DFT results

RbKPt (No. 129)
functional: r²SCAN+rVV10
magnetic moment: 0.00 μB/atom

ZrI2Cl (Cmcm)
functional: r²SCAN+rVV10
least plasma energy over polarisations: 0.49 eV
share of sunlight that a flat surface absorbs: 74 %
plasmonic quality −ε1/ε2 at 633 nm: 0.00
reflectance at 633 nm: 12 %
transmittance of daylight through a film 10 nm thick: 92 %
contrast of the reflectance between polarisations at 633 nm: 18 points

monoclinic disilver dimolybdate (No. 14)
functional: r²SCAN with independent particles and HSE06's gap, where absorption reaches 1 per μm
remark: by direct transitions alone, 0.03 eV above the indirect gap
photon energy at which absorption reaches 1 per μm: 3.23 eV

LaMo2B6 (No. 71)
functional: r2SCAN
magnetic moment: 0.00 μB/atom

ReGa (No. 194)
functional: r2SCAN
density: 13.84 g/cm³
energy above competing phases: 45 meV/atom
cohesive energy: 5.25 eV/atom
states at Fermi level: 0.32 per eV per atom

TiOF2 (titanium oxydifluoride) (No. 9)
functional: r²SCAN+rVV10
formation energy: -3.60 eV/atom

La2CoNiGa (Imm2)
functional: r2SCAN
volume: 20.8 Å³/atom

Sr5LaAlSi5 (No. 38)
functional: r2SCAN
spin polarisation of the current, negative for the minority spin: 0.0 %
lowest plasma frequency of any direction: 1.29 eV
highest plasma frequency of any direction: 1.80 eV
resistivity times mean free path: 67.1 10⁻¹⁶ Ω m²
resistivity times mean free path, along the best axis: 57.2 10⁻¹⁶ Ω m²
resistivity times mean free path, along the worst axis: 87.8 10⁻¹⁶ Ω m²

YSc2Se3Cl3 (Pmmn)
functional: r²SCAN+rVV10
density: 3.71 g/cm³
energy above competing phases: 36 meV/atom
cohesive energy: 5.02 eV/atom

ZnAs2 (P21/c)
functional: r²SCAN+rVV10
electron effective mass: 0.17 m_e
measured: electron mass = 0.35 m_e (monoclinic)

LiNi2Ga3 (No. 164)
functional: r2SCAN
formation energy: -0.36 eV/atom

SrS5O16 (No. 1)
functional: r²SCAN+rVV10
remark: without LO-TO splitting
highest zone-center phonon: 1503 cm-1

B2 PdBe (No. 221)
functional: PBE
formation energy: -0.58 eV/atom

SrSnN2 (No. 194)
functional: HSE06
calculated band gap: 2.07 eV

B27-titanium monoboride
functional: r2SCAN
volume: 10.6 Å³/atom
measured: volume = 10.67 Å³/atom (diffraction)

Li2VO3 (No. 63)
functional: r²SCAN+U
volume: 10.0 Å³/atom